Simulation summary

DFT-PBE gives rhombohedral Ni3AuSi6 in R-3m, No. 166 a maximum site-projected spin moment of 0.000 Bohr magnetons.
DFT-PBE gives CuInO2 in R3m (at 1.5 GPa) a cell length a of 3.462 Å, a density of 6.285 g cm⁻³, a mean distance to the closest neighbouring atom of 2.065 Å and an average nearest-neighbor distance at the 4-coordinate In site of 2.123 Å.
DFT-HSE06 gives tetragonal Sn2HfRuO6 in P4/mmm, No. 123 (same cell size and shape as Sn2HfZrO6) a calculated band gap Eg of 0.00 eV.
PBE0 gives monoclinic RbNaH2O2 in Pm, No. 6 (+3% (001) biaxial strain, out-of-plane dimension fixed) a calculated lowest direct band-gap energy E_dir of 4.807 eV.
DFT (LDA) predicts that rhombohedral ZrWSiN in R3m, No. 160 (under 10 GPa pressure) has a relative change in volume ΔV/V0 of -4.195 %.
DFT-r2SCAN predicts that LuAlO3 in C2/m has a calculated band gap Eg of 5.19 eV.
DFT (LDA) predicts that trigonal CoAl2 in P-3m1, No. 164 has a DOS near EF (about ±0.2 eV) of 0.577 states/eV per atom, a mean Fermi speed of 4.785 10⁵ m/s, an electron spin polarization in an energy window around EF of -5.45 %, a polycrystalline shear modulus in the Voigt-Reuss-Hill approximation of 63.78 GPa, an E_Hill of 164.4 GPa and an elastic stiffness c11 of 208.9 GPa.
DFT-r2SCAN gives Ti3Hf2Nb3Si8 in Pmm2 a DOS near EF (about ±0.4 eV) of 0.504 states/eV per atom.
rigid-ion Morse (force field) predicts that rhombohedral Zr3GeO8 in R-3m, No. 166 has a polycrystalline shear modulus in the Voigt-Reuss-Hill approximation of 129.7 GPa, an E_Hill of 339.0 GPa, an elastic stiffness c11 of 437.8 GPa, an elastic stiffness c12 of 191.7 GPa, an elastic stiffness c13 of 236.2 GPa and an elastic stiffness c33 of 437.8 GPa.
DFT-r2SCAN gives tetragonal Cd4S2SeTe in I-4m2, No. 119 a ΔEf of -0.57 eV per atom.
WC predicts that monoclinic WMo5 in C2/m, No. 12 (under biaxial strain of +2% in the (100) plane) has a calculated band gap Eg of 0.00 eV.
DFT-PBEsol gives BaAl2HfO6 in P4/mmm (at 20 GPa) (remark: without LO-TO splitting) a highest-frequency Γ mode without LO–TO splitting of 943 cm-1.
rigid-ion Morse (force field) gives monoclinic GeSi3O8 in C2/m, No. 12 (remark: without LO-TO splitting) a highest-frequency Γ mode without LO–TO splitting of 1021 cm-1.
PBE+D3(BJ) gives 2H-SnS2 in P-3m1, No. 164 (+4.5% [11-20]/[1-100] shear strain) a lowest zone-center optical phonon frequency (negative if imaginary) of 187.2 cm-1.
DFT-PBE gives monoclinic Hf2TaS5Se in Cm, No. 8 (under biaxial strain of +1.5% in the (001) plane) a calculated band gap Eg of 0.00 eV.
SevenNet-l3i5 (machine-learned potential) predicts that tetragonal GeSiS4 in I-4, No. 82 (under biaxial strain of +2% in the (001) plane) has a V/N of 24.8 A^3/atom.
MACE-MPA-0 (machine-learned potential) gives orthorhombic TaNbC2 in Imma, No. 74 a bulk modulus B of 361 GPa.
DFT-r2SCAN predicts that Ba2CoSi2O7 in P-421m (spins ferromagnetic) (remark: doubtful: it includes the strain energy of another functional's geometry) has a ΔEf of -2.91 eV per atom.
SevenNet-l3i5 (machine-learned potential) gives tetragonal YAu2P2 in I4/mmm, No. 139 a V/N of 18.7 A^3/atom.
PET-OMAD-S+D3(BJ) (machine-learned potential) predicts that zinkosite (ZnSO4) (+0.8% [010] uniaxial strain) has a V/N of 11.2 A^3/atom. Measurements on unstrained ZnSO4 (Pnma) find a volume of 11.55 Å³/atom (diffraction).
PBE+D3(BJ) predicts that monoclinic In3Cu5O4 in Cm, No. 8 (under 7.5 GPa pressure) (remark: doubtful) has a DOS near EF (about ±0.4 eV) of 0.180 states/eV per atom.
PBE+D3 predicts that CuPt-ordered Ga2AsSb in R3m, No. 160 (same cell size and shape as Al2AsSb) (remark: without LO-TO splitting) has a highest-frequency Γ mode without LO–TO splitting of 250 cm-1.
PET-OMAD-S (machine-learned potential) gives rhombohedral Ti3VC2N2 in R-3m, No. 166 (+0.8% [0001] uniaxial strain) a V/N of 9.3 A^3/atom.
AM05 gives PbGe2C in R3m a V/N of 21.0 A^3/atom.